Mo2Se3Te (Pm) | rVV10 | theoretical band gap: 0.0 eV [experimental value: Mo2Se3Te (alloy, P63/mmc): optical gap = 1.42 eV (1 layer, photoluminescence peak)]
Ti8MoSi3C3 (Cm), pair arrangement: intermediate | HSE06 (remark: doubtful: it includes the strain energy of another functional's geometry) | pair interaction energy (negative = attractive): -0.019 eV
La3IrPt2 (C2/m), palladium substitutional on platinum (site 2 of 2), substitution level 1/12 | r²SCAN+SOC | electronic density of states near the Fermi level (within about 0.4 eV): 0.575 states/eV per atom
LaRhSi2(001) slab (Cmcm), slab thickness = 6.3 Å | rev-vdW-DF2 (remark: doubtful: it includes the strain energy of another functional's geometry) | surface energy γ: 1.4 J m⁻²
Ba3AlInO6 (Cmcm) | r2SCAN | mean nearest-neighbour (NN) distance of aluminum for a coordination number of 5: 1.902 angstrom
Mg3Cd2ZnTe6 (P-4m2), antimony substitutional on tellurium (site 2 of 3), substitution level 1/24 | PBEsol (remark: doubtful) | total magnetic moment per cell: 1 μB | largest local spin magnetic moment μ_spin: 0.274 μB
Ta3Nb2Au (P4/mmm), neutral vacancy on the gold sublattice, supercell of 24 atoms | TPSS | electronic density of states near the Fermi level (within about 0.4 eV): 1.003 states/eV per atom
In2GaP2As(10-10) slab (P-3m1), slab thickness = 9.9 Å | HSEsol | electron work function: 4.2 eV
Mg3Y3IrZn2(10-10) slab (P-62m), slab thickness = 18.5 Å | r2SCAN | electronic density of states near the Fermi level (within about 0.2 eV): 1.017 states/eV per atom
CuPbAsS3 (Pmn21) | r²SCAN0 | theoretical widest DOS gap near the Fermi level E_F: 2.587 eV | theoretical ε(lowest unoccupied) − ε(highest occupied): 2.587 eV [experimental value: band gap = 1.33 eV (295 K)]
Ba4In2O (P21/m), neutral O vacancy, 28-atom cell | HSE06 | electronic density of states near the Fermi level (within about 0.4 eV): 0.677 states/eV per atom
WMo4S4Se6, bromine substitutional on selenium (site 1 of 6) in a sheet, substitution level 1/12 | MS1 (remark: doubtful) | total magnetic moment per cell: 1 μB | largest local spin magnetic moment μ_spin: 0.296 μB
In4Al5Ga3P6As6 (P1) | PET-OMAD-S+D3(BJ) (machine-learned potential) | ΔE_f: -0.3 eV/atom
CaZn2AlSi (Imm2) | PBEsol | lowest zone-centre optic mode frequency (negative when imaginary): 110.3 1/cm
Fe3Co5 (P4mm), Ni substituting for Co (site 1 of 5), 1 in 20 | r2SCAN | energy of substitution: 0.3 eV
AuAsO4 (I-4) | PBEsol+D3(BJ) | theoretical lowest direct bandgap: 2.073 eV